First-principles data

Task: estimate the GW (G0W0@r²SCAN) result for wurtzite-stannite copper cadmium germanium sulfide.
Answer: computed least direct gap 1.64 eV, computed band gap with spin-orbit coupling 1.63 eV and computed least direct gap with spin-orbit coupling 1.63 eV
When it is measured, the band gap is 2.05 eV (orthorhombic) and the band gap is 2.05 eV (orthorhombic wurtzite-like, quoted from earlier experiment).

Q: What does HSE give for an Al monovacancy complexed with an O monovacancy (V_{Al}–V_{O}) in rhombohedral LAO (R3̄c) (remark: a level of v_Al–v_O may be missing)?
A: The binding energy (positive if they attract) (Fermi level at mid-gap) is 1.89 eV and the binding energy (positive if they attract) (Fermi level at the conduction band's bottom) is 0.35 eV.